We ran rev-vdW-DF2 on sulfur trioxide (SO₃) (Cmcm) and found that its volume is 18 Å³ per atom. When SO3 (Pna21) is measured, the volume is 14.49 Å³/atom (diffraction).
We ran DFT (PBEsol) on Mg₆BiSbN (F-43m) ((001) in-plane biaxial strain of +2%) and found that its volume is 20 Å³ per atom.
When Ca₄ZnCu₅Ga₂ (Amm2) is calculated with DFT (PBEsol), the volume is 17 Å³ per atom.
When Sr3Ru2O7 (I4/mmm) (-0.8% biaxial strain in the (001) plane) is calculated with DFT (PBEsol) (remark: doubtful), the volume is 13 Å³ per atom. As measured, unstrained Sr3Ru2O7 (I4/mmm) has a volume of 12.96 Å³/atom (diffraction).
We ran DFT (PBEsol) on Ru₃RhCo₆ (P3m1) (uniaxial strain ∥ [1-100]: +1.5%) and found that its volume is 12 Å³ per atom.
We ran DFT (PBEsol) on K₂BaIrO₅ (Immm) ((001) in-plane biaxial strain of -0.5%) and found that its volume is 15 Å³ per atom.
We ran MACE-MPA-0 (machine-learned potential) on ordered ScAs₀.₅Sb₀.₅ (R-3m) and found that its volume is 23 Å³ per atom.
When Cd₂Be₄Se₃Te₃ (P3m1) ((0001) in-plane biaxial strain of +0.8%) is calculated with PET-OMAD-S (machine-learned potential), the volume is 23 Å³ per atom.
When Lu₃C₂ (P-3m1) is calculated with OFR2, the volume is 18 Å³ per atom.
We ran rVV10 on Au₂ClF₃ (C2) (C2 ordering, 38% unlike pairs) and found that its volume is 19 Å³ per atom.
When In₂Sn (Fm-3m) is calculated with DFT-LDA, the volume is 29 Å³ per atom.
We ran DFT (r2SCAN) on Ta₄W₅ (P-3m1) and found that its volume is 17 Å³ per atom.